| compound | symmetry | system | experimental value | method | remark | result |
|---|---|---|---|---|---|---|
| Y2Cl3 | C2/m | +3.6% biaxial strain in the (001) plane, other dimensions held | - | PBE | doubtful | hole eff. mass (directional harmonic avg.) 2.908 mₑ |
| NiAs-type TiAs | - | (0001) biaxial strain, ε∥ = +1.6%, ε⊥ = 0 | - | MS2 | - | average DOS within approximately ±0.2 eV of the Fermi level 0.764 states/eV per atom; average electron speed at the Fermi level 3.126 10⁵ m/s; E_strain 6.842 meV/atom; ⟨σ∥⟩ (tension positive) 3.782 GPa |
| Nb2Ta2HfN5 | I4mm | - | - | PBEsol | without LO-TO splitting | top zone-centre optical mode 618 1/cm |
| SnSiC2 | P3m1 | +3% uniaxial strain along [1-100] | - | LDA | - | hole eff. mass (directional harmonic avg.) 0.510 mₑ |
| Ni3IrGeSi3 | Pm | - | - | PBEsol | - | average DOS within approximately ±0.2 eV of the Fermi level 0.278 states/eV per atom |
| Cu3Ge | Pmmn | at the lattice parameters of Cu3Sn | - | PBE | - | average DOS within approximately ±0.2 eV of the Fermi level 0.319 states/eV per atom |
| V4Cu3AgO12 | Immm | - | - | r2SCAN | - | highest spin magnetic moment among all atomic sites 0.780 μ_B |
| R8 Ge | R-3 | +3% biaxial strain in the (0001) plane | - | r2SCAN | - | average DOS within approximately ±0.2 eV of the Fermi level 0.104 states/eV per atom |
| SnScSbSe4 | - | atomically thin sheet | - | r2SCAN | doubtful | ionization energy 5.0 eV |
| Cu6PtRh | P-6m2 | - | - | PBEsol | - | average DOS within approximately ±0.2 eV of the Fermi level 0.565 states/eV per atom |
| AuNaTe | P63/mmc | -1% uniaxial deformation along [0001] | - | LDA | - | calculated band-gap energy 0.0 eV |
| fcc W | - | - | - | WC | - | average DOS within approximately ±0.2 eV of the Fermi level 1.262 states/eV per atom; average electron speed at the Fermi level 4.831 10⁵ m/s |
| ZnCl2 | R-3m | - | - | r2SCAN+D3(BJ) | - | calculated band-gap energy 4.9 eV |
| SnGe4Si | Imm2 | - | - | SevenNet-l3i5 (machine-learned potential) | - | average volume per atom 25 A^3/atom |
| Ba2OI2 | Cmmm | -1% uniaxial deformation along [010] | - | HSE06@PBE | - | calculated Eg^dir 3.612 eV |
| InGa2ScN4 | P-42m | -2% uniaxial strain along [100] | - | MACE-MPA-0 (machine-learned potential) | - | average volume per atom 13 A^3/atom |
| β-HgCu2I4 | - | ε_biax = -2.4% in the (100) plane | - | PBEsol | - | electron effective mass m* 0.16 mₑ |
| YPtSb | F-43m | - | - | SevenNet-l3i5 (machine-learned potential) | - | E_f -1.2 eV atom⁻¹ |
| Al3Ni | R-3m | +1.5% uniaxial deformation along [0001] | - | EAM (force field) | - | E_strain 1.392 meV/atom; uniaxial stress (tension positive) 2.040 GPa |
| FeRbCl3 | P63/mmc | ε_biax = -2% in the (0001) plane | unstrained FeRbCl3 (P63/mmc): ordered moment = 2 μB (for Fe, 1.6 K, neutron powder diffraction) | LDA | - | average DOS within approximately ±0.2 eV of the Fermi level 1.152 states/eV per atom; spin polarization near the Fermi level -100 %; highest spin magnetic moment among all atomic sites 3.407 μ_B |
| Al6PAs3Sb2 | P3m1 | - | - | rSCAN | - | calculated band-gap energy 0.8 eV |
| AlWTi | Fmm2 | -2.4% uniaxial deformation along [010] | - | LAK | - | average DOS within approximately ±0.2 eV of the Fermi level 0.746 states/eV per atom |
| ZnSn2CuO4 | Imm2 | at 3 GPa | - | rev-vdW-DF2 | - | average volume per atom 16 A^3/atom |
| FeNiB2 | Amm2 | +2.4% uniaxial strain along [010] | - | PBE | - | average DOS within approximately ±0.2 eV of the Fermi level 0.366 states/eV per atom; average electron speed at the Fermi level 3.587 10⁵ m/s; spin polarization near the Fermi level 15.25 %; highest spin magnetic moment among all atomic sites 1.174 μ_B |